First-principles data

Task: estimate the DFT (r2SCAN) result for Ca2TiVN4 (P4mm).
Answer: maximum local moment m_max 0.64 μB, magnetic polarization J 0.00 T and energy gain of the FM state over the most stable alternative spin configuration -47 meV per magnetic atom

Q: What does r2SCAN+U give for CsMgSc7Cr8F48 (R3m, #160) (remark: the magnetic order is undecided)?
A: The maximum local moment m_max is 2.39 μB, the magnetic polarization J is 0.00 T and the energy gain of the FM state over the most stable alternative spin configuration is -1 meV per magnetic atom.

Q: What does DFT (r2SCAN) give for Sc2CrMoN5 (P63/mmc, #194)?
A: The maximum local moment m_max is 1.13 μB, the magnetic polarization J is 0.08 T, the unsigned degree of spin polarisation at EF is 75 % and the energy gain of the FM state over the most stable alternative spin configuration is 4 meV per magnetic atom.

Q: What does DFT (r2SCAN) give for V3AlN (Cmcm, #63) (remark: the magnetic order is undecided)?
A: The maximum local moment m_max is 0.35 μB, the magnetic polarization J is 0.00 T, the unsigned degree of spin polarisation at EF is 0.00 % and the energy gain of the FM state over the most stable alternative spin configuration is -3 meV per magnetic atom.

Task: estimate the DFT (r2SCAN) result for OsNbO4 (P-421m, #113).
Answer: maximum local moment m_max 0.23 μB, magnetic polarization J 0.00 T, unsigned degree of spin polarisation at EF 0.00 % and energy gain of the FM state over the most stable alternative spin configuration -16 meV per magnetic atom

Task: estimate the DFT (r2SCAN) result for rock-salt chromium(II) telluride.
Answer: maximum local moment m_max 3.86 μB, magnetic polarization J 0.99 T, unsigned degree of spin polarisation at EF 100 % and energy gain of the FM state over the most stable alternative spin configuration 47 meV per magnetic atom
In the lab, CrTe (NiAs type, P63/mmc) shows an ordered moment of 2.45 μB (for Cr). In the lab, CrTe (rock salt, Fm-3m) shows a saturation magnetisation of 0.0151 T (along [111], 300 K, approximate, 50 nm film on MgO(111), SQUID magnetometry).

Task: estimate the r2SCAN+rVV10 result for TiBi2 (I4/mcm, #140).
Answer: maximum local moment m_max 0.73 μB, magnetic polarization J 0.00 T, unsigned degree of spin polarisation at EF 0.00 % and energy gain of the FM state over the most stable alternative spin configuration -17.7 meV per magnetic atom

Task: estimate the DFT (r2SCAN) result for neodymium ferrite (Pnma, #62) (remark: 4f moments left out).
Answer: maximum local moment m_max 3.80 μB, magnetic polarization J 0.00 T and energy gain of the FM state over the most stable alternative spin configuration -298 meV per magnetic atom
Measurements on it find an ordered moment of 4.57 μB (orthorhombic perovskite, powder, for Fe, neutron diffraction) and a saturation magnetisation of 0.0062 T (orthorhombically distorted perovskite).

Q: What does DFT (r2SCAN) give for dichromium carbide (P-3m1, #164)?
A: The maximum local moment m_max is 1.29 μB, the magnetic polarization J is 0.00 T, the unsigned degree of spin polarisation at EF is 0.00 % and the energy gain of the FM state over the most stable alternative spin configuration is -56.4 meV per magnetic atom.

Task: estimate the DFT (r2SCAN) result for Cu5RuO4 (C2/m, #12) (remark: the magnetic order is undecided).
Answer: maximum local moment m_max 1.04 μB, magnetic polarization J 0.00 T, unsigned degree of spin polarisation at EF 0.00 % and energy gain of the FM state over the most stable alternative spin configuration -47 meV per magnetic atom

Task: estimate the DFT (r2SCAN) result for SrCa2BiN3 (P21/m, #11).
Answer: maximum local moment m_max 0.24 μB, magnetic polarization J 0.00 T and unsigned degree of spin polarisation at EF 22 %

Q: What does DFT (r2SCAN) give for Ti4In3B2 (Cmmm) (remark: the magnetic order is undecided)?
A: The maximum local moment m_max is 0.51 μB, the magnetic polarization J is 0.00 T, the unsigned degree of spin polarisation at EF is 0.00 % and the energy gain of the FM state over the most stable alternative spin configuration is -3 meV per magnetic atom.

Task: estimate the DFT (r2SCAN) result for MoFeSi (Pnma, #62).
Answer: maximum local moment m_max 2.43 μB, magnetic polarization J 0.00 T, unsigned degree of spin polarisation at EF 0.00 % and energy gain of the FM state over the most stable alternative spin configuration -31 meV per magnetic atom

Q: What does r2SCAN+rVV10 give for Nb3As4 (Pnma, #62)?
A: The maximum local moment m_max is 0.34 μB, the magnetic polarization J is 0.10 T, the unsigned degree of spin polarisation at EF is 43 % and the energy gain of the FM state over the most stable alternative spin configuration is 4 meV per magnetic atom.

Task: estimate the DFT (r2SCAN) result for MnCo3Ni4B4 (P-3m1, #164) (remark: the magnetic order is undecided).
Answer: maximum local moment m_max 3.54 μB, magnetic polarization J 0.34 T, unsigned degree of spin polarisation at EF 7 % and energy gain of the FM state over the most stable alternative spin configuration 1 meV per magnetic atom

Q: What does DFT (r2SCAN) give for Be8Ni9Cr13Sn2O40 (P-1, #2)?
A: The maximum local moment m_max is 2.51 μB, the magnetic polarization J is 0.17 T, the unsigned degree of spin polarisation at EF is 100 % and the energy gain of the FM state over the most stable alternative spin configuration is -24.7 meV per magnetic atom.

Task: estimate the DFT (r2SCAN) result for LaNiO2 (P4/mmm).
Answer: maximum local moment m_max 0.97 μB, magnetic polarization J 0.00 T, unsigned degree of spin polarisation at EF 0.00 % and energy gain of the FM state over the most stable alternative spin configuration -76 meV per magnetic atom

Q: What does r2SCAN+rVV10 give for MnSi2Bi (P4/nmm)?
A: The maximum local moment m_max is 2.07 μB, the magnetic polarization J is 0.00 T, the unsigned degree of spin polarisation at EF is 0.00 % and the energy gain of the FM state over the most stable alternative spin configuration is -30 meV per magnetic atom.

Task: estimate the DFT (r2SCAN) result for HgMnS2 (R3m).
Answer: maximum local moment m_max 4.18 μB, magnetic polarization J 0.00 T and energy gain of the FM state over the most stable alternative spin configuration -81.4 meV per magnetic atom

Q: What does r2SCAN+rVV10 give for CrZrSe3F (P21/m, #11) (remark: the magnetic order is undecided)?
A: The maximum local moment m_max is 2.89 μB, the magnetic polarization J is 0.26 T and the energy gain of the FM state over the most stable alternative spin configuration is 0.0 meV per magnetic atom.

Q: What does r2SCAN+rVV10 give for Rb2CrS2 (Immm, #71)?
A: The maximum local moment m_max is 3.35 μB, the magnetic polarization J is 0.00 T and the energy gain of the FM state over the most stable alternative spin configuration is -2 meV per magnetic atom.

Q: What does DFT (r2SCAN) give for VWSi2 (Pm) (remark: the magnetic order is undecided)?
A: The maximum local moment m_max is 1.21 μB, the magnetic polarization J is 0.00 T, the unsigned degree of spin polarisation at EF is 0.00 % and the energy gain of the FM state over the most stable alternative spin configuration is -4 meV per magnetic atom.

Q: What does r2SCAN+U give for SrFeSi2O6 (I4/m)?
A: The maximum local moment m_max is 3.37 μB, the magnetic polarization J is 0.00 T and the energy gain of the FM state over the most stable alternative spin configuration is -4 meV per magnetic atom.

Q: What does r2SCAN+rVV10 give for NiAs-type chromium monoselenide (remark: the magnetic order is undecided)?
A: The maximum local moment m_max is 3.69 μB, the magnetic polarization J is 1.23 T, the unsigned degree of spin polarisation at EF is 100 % and the energy gain of the FM state over the most stable alternative spin configuration is 1 meV per magnetic atom.
Experiment gives CrSe (P63/mmc) an ordered moment of 2.9 μB (powder, for Cr, in the basal plane, neutron diffraction).